First-principles data

When Ca26NaO27 (space group Fm-3m) is calculated with r2SCAN0, the mean atomic volume is 13.6 Å³/atom.
We ran r²SCAN on AlTi63 (space group Fmm2) and found that its modulus of rigidity is 53 GPa and its Young's modulus is 138 GPa.
We ran r2SCAN+rVV10, against HSE06's band edges on V on As's site in As16S17 (space group P1) and found that its depth of the donor charge transition level from the CBM is 1.89 eV, its acceptor ionization energy is 1.56 eV, its depth of the defect's deepest level from the nearer band edge is 0.97 eV, its peak emission energy E_em of the defect is 1.05 eV and its classical capture barrier is 0.55 eV.
When MgFe(CO3)2 (space group R-3) is calculated with r2SCAN+rVV10, the formation energy per atom is -1.87 eV/atom.
We ran HSE on cubic perovskite barium cerate and found that its computed E_g is 4.30 eV. In experiments on BaCeO3 (Pnma), the band gap is 4.1 eV (optical absorption).
We ran r2SCAN+rVV10 on the (2 1 1) surface of FeRu2Si (space group Fm-3m) and found that its workfunction is 4.50 eV.
We ran r²SCAN on GeSc2Te (space group P6_3/mmc) (spin-paired calculation) and found that its formation energy per atom is -1.20 eV/atom.
We ran r²SCAN on SnYZn (space group P6_3/mmc) and found that its mean atomic volume is 23.1 Å³/atom.